Calculated properties

MACE-MPA-0 (machine-learned potential) gives B3Sb2As [Imm2] (+1.5% biaxial strain in the (001) plane) a volume of 17.0 Å³/atom.
GGA-PBE predicts that Sr$_2$AuSbS$_4$ [Pmmm, orthorhombic] (at a pressure of 1.5 GPa) has a density of states within about 0.2 eV of the Fermi level of 0.104 states/eV per atom.
DFT-LDA predicts that a free-standing 2D crystal of ordered Sn$_{0.5}$Ge$_{0.5}$O has an ionization energy of 5.86 eV.
GGA-PBE gives In$_2$GaAlS$_6$ [Cm, monoclinic] a theoretical smallest direct gap of 1.417 eV.
HSE06@PBE gives HgPNI$_2$ [Amm2, orthorhombic] (at a pressure of 1 GPa) a theoretical band gap of 1.76 eV.
GGA-PBEsol predicts that GdCo$_3$B$_2$ [P6/mmm, hexagonal] (uniaxial [0001] strain of +3%, laterally clamped) (remark: doubtful) has an energy relative to the unstrained cell of 9.331 meV/atom.
rev-vdW-DF2 gives willemite-II Si$_3$N$_4$ [I$\bar{4}$3d, cubic] (at a pressure of 15 GPa) a theoretical smallest direct gap of 4.498 eV. Experiment gives Si3N4 (γ, spinel, Fd-3m) at ambient pressure a band gap of 5.05 eV (direct).
SevenNet-l3i5 (machine-learned potential) predicts that fcc Pd has a shear modulus (Hill average) of 53.13 GPa, a Young's modulus (Hill average) of 144.0 GPa, an elastic constant C11 of 204.0 GPa, an elastic constant C12 of 147.3 GPa, an elastic constant C44 of 80.80 GPa and a Poisson's ratio (Hill average) of 0.355. Experimentally, Pd (Fm-3m) has a shear modulus of 48.1 GPa (293 K), a Young's modulus of 124 GPa (298 K), a C11 of 227 GPa (cubic, single crystal, 298 K, adiabatic), a C12 of 176 GPa (cubic, single crystal), a C44 of 70.8 GPa (fcc, single crystal) and a Poisson's ratio of 0.39 (polycrystal, 295 K).
HSE06@PBE predicts that β-tridymite SiO2 [P63/mmc] (-1.6% biaxial strain in the (10-10) plane) has a theoretical smallest direct gap of 7.193 eV. Experiment gives unstrained SiO2 (P42/mnm) an optical gap of 8.75 eV (single crystal, 290 K, optical absorption threshold).
MACE-MPA-0 (machine-learned potential) gives TiO2 [Pnma] (+3% biaxial strain in the (010) plane) (remark: doubtful) an energy relative to the unstrained cell of 18.28 meV/atom and a mean in-plane stress, positive in tension of 5.443 GPa.
GGA-PBEsol gives orthorhombic CsPbBr$_3$ (biaxially strained by +2.4% in the (001) plane, cell otherwise fixed) an energy relative to the unstrained cell of 4.187 meV/atom and a mean in-plane stress, positive in tension of 0.729 GPa.
r²SCAN+rVV10 gives TiPtSi$_2$ [Pmma, orthorhombic] a density of states within about 0.4 eV of the Fermi level of 0.512 states/eV per atom.